Calculated properties

| Compound | Space group | Case | Theory | Calculated band gap [eV] | expt. |
|---|---|---|---|---|---|
| AlSe | - | 2D form, in-plane ε_xx = ε_yy = +2% | HSE06@PBE | 2.56 | - |
| Ru4CoAu4 | I4/mmm | - | MS0 | 0.00 | - |
| CsNa2As | No. 166 | - | HSE06 hybrid DFT | 0.65 | - |
| C2H8N2 | No. 14 | under an applied pressure of 2 GPa | DFT-LDA | 4.37 | - |
| LuScTa2O8 | No. 3 | - | mBEEF | 4.53 | - |
| LuRh2Ni | No. 123 | - | GGA-PBEsol | 0.00 | - |
| Nb2ZrSeTe5 | No. 156 | +2.4% biaxial strain parallel to (0001) | r2SCAN+D3(BJ) | 0.00 | - |
| Re3Pd5 | P2/m | on the lattice of Mn3Pd5 | HSE06 hybrid DFT | 0.00 | - |
| RbYS2 | No. 166 | shear strain of +3.6% between the [11-20] and [0001] directions | HSE06@PBE | 3.37 | RbYS2 (R-3m): band gap 4.04 eV (doped, band edge in photoluminescence excitation) |
| ZrNb3Se8 | R-3m | -2.4% biaxial strain in the (0001) plane | HSE06 hybrid DFT | 0.00 | - |
| Ti4GaC2Se | No. 187 | - | HSEsol | 0.00 | - |
| CaAu2 | No. 191 | - | LAK | 0.00 | - |
| C4H9N5 | C2/c | -1% biaxial strain in the (001) plane | SG4 | 5.17 | - |
| La4RhLi3 | No. 25 | lattice fixed to that of La4RhCu3 | HSEsol | 0.00 | - |
| C2H5N11O2 | No. 2 | under an applied pressure of 3 GPa | M05-2X | 6.06 | - |
| Cs2U2O7 | No. 12 | +2.25% biaxial strain parallel to (001) | r2SCAN meta-GGA | 1.94 | - |
| InSb | - | ε_biax = +1.6% in the (110) plane, all other strains zero | GGA-PBEsol | 0.00 | unstrained InSb (sphalerite, F-43m): band gap 0.17 eV (300 K, direct) |
| CsAlSe2 | No. 15 | lattice fixed to that of CsGaSe2 | DD-r2SCANH | 4.76 | - |
| Mo3S5Se | No. 146 | - | GW (G₀W₀@r2SCAN) | 0.90 | - |
| SiGe | P-6m2 | +0.75% biaxial strain in the (10-10) plane | evGW0@r2SCAN | 0.92 | Si0.5Ge0.5 (alloy, amorphous): optical gap 1.43 eV (film, hydrogenated a-Si,Ge:H, about 50 at.% Ge, magnetron sputtered, Tauc plot) |
| BaIrGeO6 | No. 149 | - | optB88-vdW | 0.00 | - |
| L10 FePd | No. 123 | ↑↑ spin arrangement | DFT-LDA | 0.00 | - |
| Ca4Te3S | Pm-3m | on the lattice of Sr4Te3S | SCAN | 2.41 | - |
| K4Ta3NbO12 | Im-3m | +2% biaxial strain in the (111) plane | HSE12 | 3.57 | - |